In the lab, SiC (cubic, F-43m) shows a smallest direct gap of 6.0 eV (300 K).
Task: estimate the optB88-vdW result for 8H-SiC.
Answer: computed smallest valence-to-conduction band gap at the same k-point 3.023 eV

Q: What does GW (G₀W₀@r2SCAN) give for Mg2ZrO4 (space group C2/m)?
A: The computed smallest valence-to-conduction band gap at the same k-point is 6.121 eV.

Task: estimate the r2SCAN result for Lu1 Rb2 S4 Sc1 (space group P-3m1, No. 164).
Answer: computed smallest valence-to-conduction band gap at the same k-point 2.827 eV

Q: What does HISS give for AgHg2GaSe2S2 (space group Cm)?
A: The computed smallest valence-to-conduction band gap at the same k-point is 1.072 eV and the hole effective mass mh* harmonically averaged over directions is 0.365 mₑ.

Q: What does r2SCAN+rVV10 give for alpha-KrF2 (at 6 GPa)?
A: The computed smallest valence-to-conduction band gap at the same k-point is 3.321 eV.

Experimentally, unstrained CaF2 (Fm-3m) has a smallest direct gap of 12.1 eV (far-UV reflectance).
Q: What does GW (G₀W₀@r2SCAN) give for CaF2 (space group Fm-3m) (-2.25% uniaxial strain along [111], other dimensions held)?
A: The computed smallest valence-to-conduction band gap at the same k-point is 11.27 eV.

Task: estimate the GW (G₀W₀@PBEsol) result for Ga1 Li2 S4 Tl1 (space group I-4, No. 82).
Answer: computed smallest valence-to-conduction band gap at the same k-point 2.965 eV

Task: estimate the r2SCAN+SOC result for B4 In1 N1 P4 (space group R3m, No. 160) (on the lattice of InB4NAs4).
Answer: computed smallest valence-to-conduction band gap at the same k-point 0.669 eV

Task: estimate the optB88-vdW result for K2GeSeTe (space group P21/m).
Answer: computed smallest valence-to-conduction band gap at the same k-point 1.260 eV

Task: estimate the r2SCANh result for Ga2 In1 Sb3 (space group I-4m2, No. 119).
Answer: computed smallest valence-to-conduction band gap at the same k-point 0.525 eV

Task: estimate the HISS result for Al1 Ga1 Mg1 S1 Se1 Te2 (space group P1, No. 1) (+1.5% biaxial strain in the (010) plane).
Answer: computed smallest valence-to-conduction band gap at the same k-point 3.110 eV

Q: What does LDA give for InVO4-III (+0.75% biaxial strain in the (100) plane)?
A: The computed smallest valence-to-conduction band gap at the same k-point is 3.058 eV.

Q: What does HSE06 give for Br1 F2 Li1 (space group P63/mmc, No. 194)?
A: The computed smallest valence-to-conduction band gap at the same k-point is 2.352 eV.

Task: estimate the HSE06 result for N2 O1 Sr3 Zn1 (space group P4/mmm, No. 123) (on the lattice of Ba3ZnN2O).
Answer: computed smallest valence-to-conduction band gap at the same k-point 1.386 eV

When unstrained Be1 O1 (P63mc) is measured, the band gap is 10.6 eV.
Q: What does DD-r2SCANH give for Be1 O1 (space group F-43m, No. 216) (+1.5% biaxial strain in the (001) plane)?
A: The computed smallest valence-to-conduction band gap at the same k-point is 11.16 eV.

Task: estimate the PBE0 result for O4 Si1 Ti1 (space group Cmmm, No. 65).
Answer: computed smallest valence-to-conduction band gap at the same k-point 3.430 eV

Task: estimate the HSE06 result for MgMoN2 (space group P63/mmc) (+1.6% uniaxial strain along [11-20], other dimensions held).
Answer: computed smallest valence-to-conduction band gap at the same k-point 2.271 eV

Task: estimate the HISS result for Sb2 Se5 Sn1 (space group P1, No. 1).
Answer: computed smallest valence-to-conduction band gap at the same k-point 2.611 eV

Task: estimate the WC result for InAl2As3 (space group Imm2) (-3.6% biaxial strain in the (001) plane, other dimensions held).
Answer: computed smallest valence-to-conduction band gap at the same k-point 1.281 eV

Q: What does r2SCAN+D3(BJ) give for Al1 Br4 Hg1 Sn1 Tl1 (space group Cm, No. 8)?
A: The computed smallest valence-to-conduction band gap at the same k-point is 1.294 eV.

Q: What does PBEsol give for Al1 N3 W1 (space group P21/m, No. 11)?
A: The computed smallest valence-to-conduction band gap at the same k-point is 2.129 eV.

When Bi2O3 (P-421c) is measured, the band gap is 2.58 eV (β, tetragonal).
Task: estimate the DD-r2SCANH result for β-Bi2O3.
Answer: computed smallest valence-to-conduction band gap at the same k-point 3.163 eV

Task: estimate the TPSSh result for Al1 B1 Ga2 P4 (space group P3m1, No. 156).
Answer: computed smallest valence-to-conduction band gap at the same k-point 1.360 eV

Q: What does r2SCAN+rVV10 give for CdThBr6 (space group C2/m)?
A: The computed smallest valence-to-conduction band gap at the same k-point is 3.541 eV.